Calculated properties

Calculations on SnBa4Ge3O12 (space group No. 1) (-2% (001) biaxial strain) with GGA-PBEsol yield a mean electron mass of 0.53 m_e.

Calculations on C7H8Te (space group No. 4) (using the C7H8Se cell parameters) with rVV10 (remark: doubtful) yield a mean electron mass of 2.21 m_e.

With GGA-PBEsol, we obtain for Ac2ZnO4 (space group No. 139) (+0.5% (001) biaxial strain) a mean electron mass of 0.49 m_e.

With r2SCAN meta-GGA, we obtain for corundum-type Ga2O3 (-2.4% (10-10) biaxial strain) a mean electron mass of 0.26 m_e. In experiments on Ga2O3 (alpha (corundum, rhombohedral), R-3c), the electron mass is 0.297 m_e (film, in the basal plane, infrared ellipsometry).

With GGA-PBEsol, we obtain for CdNa2Br4 (space group No. 65) (-1.5% uniaxial strain parallel to [001]) a mean electron mass of 0.35 m_e.

With r2SCAN meta-GGA, we obtain for PbCs2F2Br2Cl2 (space group No. 69) a mean electron mass of 0.59 m_e.

With rev-vdW-DF2, we obtain for CaAgTeBr (space group R-3m) (on the lattice of CaAgTeI) a mean electron mass of 0.26 m_e.

Calculations on AuRbCs4O2Se (space group No. 123) with rSCAN yield a mean electron mass of 0.90 m_e.

With r²SCAN+rVV10, we obtain for In2GeCl6 (space group No. 164) a mean electron mass of 0.63 m_e.

With GGA-PBEsol, we obtain for In3Ga4AlP8 (space group Pm) (+6.75% shear strain between [100] and [010]) a mean electron mass of 0.12 m_e.

Calculations on AlScN2 (space group No. 12) with r2SCAN meta-GGA yield a mean electron mass of 0.38 m_e.

Calculations on h-WO3 (space group No. 191) (under +3.38% shear between [1-100] and [0001]) with AM05 yield a mean electron mass of 0.23 m_e. In the lab, unstrained WO3 (P21/c) shows an electron mass of 0.9 m_e (298 K, approximate value).

With HSE06 hybrid DFT, we obtain for BiGaZn2O6 (space group No. 146) a mean electron mass of 0.23 m_e.

Calculations on Cd4STe3 (space group No. 215) with DFT-LDA yield a mean electron mass of 0.05 m_e.

Calculations on delafossite AgInO2 with GGA-PBEsol (remark: doubtful: the gap is so narrow that the bands may be inverted) yield a mean electron mass of 0.30 m_e.

With GLLB-SC, we obtain for Zn2SnCdTe4 (space group No. 82) a mean electron mass of 0.25 m_e.

Calculations on TaBiBa2O6 (space group No. 12) (+3% (010) biaxial strain) with GGA-PBEsol yield a mean electron mass of 0.50 m_e.

Calculations on Cd2SrAs2 (space group No. 164) (-0.8% uniaxial strain parallel to [0001]) with GGA-PBEsol (remark: doubtful: the gap is so narrow that the bands may be inverted) yield a mean electron mass of 0.03 m_e.

Calculations on zircon-type YbAsO4 (-1.5% uniaxial strain parallel to [001]) with HSE06 hybrid DFT yield a mean electron mass of 0.42 m_e.

Calculations on RhBaO6I (space group No. 149) with GGA-PBEsol (remark: doubtful: two programs disagree under PBEsol) yield a mean electron mass of 1.50 m_e.

Calculations on CaC2 (space group No. 139) (biaxially strained by +4.5% in the (001) plane, cell otherwise fixed) with GGA-PBEsol yield a mean electron mass of 0.46 m_e.

Calculations on AgAlTe2 (space group I-42d) (+3% biaxial strain in the (100) plane) with HSE06 hybrid DFT yield a mean electron mass of 0.14 m_e.

With r²SCAN+D3(BJ), we obtain for CaSr2Cl6 (space group No. 71) (remark: doubtful) a mean electron mass of 0.79 m_e.

With r2SCAN meta-GGA, we obtain for Ca4TiN4 (space group P-1) a mean electron mass of 0.54 m_e.

Calculations on C10H4N2S2 (space group P-1) (at 4 GPa) with r²SCAN+D3(BJ) yield a mean electron mass of 1.59 m_e.

Calculations on GaInZnSe3Te (space group No. 1) with r2SCAN meta-GGA yield a mean electron mass of 0.16 m_e.

With GGA-PBEsol, we obtain for Sc2AgLiSe4 (space group No. 82) a mean electron mass of 1.06 m_e.

Calculations on C5H5Cl3Ti (space group No. 11) with DFT-LDA (remark: doubtful) yield a mean electron mass of 3.95 m_e.

With GGA-PBEsol, we obtain for β-cristobalite SiO2 (space group I-42d) (+4.5% shear strain between [100] and [001]) a mean electron mass of 0.55 m_e. Experimentally, SiO2 (amorphous) has an electron mass of 0.5 m_e (film, tunnelling effective mass, thermally grown thin oxide, Fowler-Nordheim tunnelling).

With mBEEF, we obtain for ZnSr2H6 (space group No. 164) a mean electron mass of 0.39 m_e.

With GGA-PBEsol, we obtain for CdAg2SiSe2Te2 (space group No. 8) (remark: doubtful: the gap is so narrow that the bands may be inverted) a mean electron mass of 0.05 m_e.

With r²SCAN+rVV10, we obtain for C2H6Cl5TaTe (space group No. 36) (remark: doubtful) a mean electron mass of 4.91 m_e.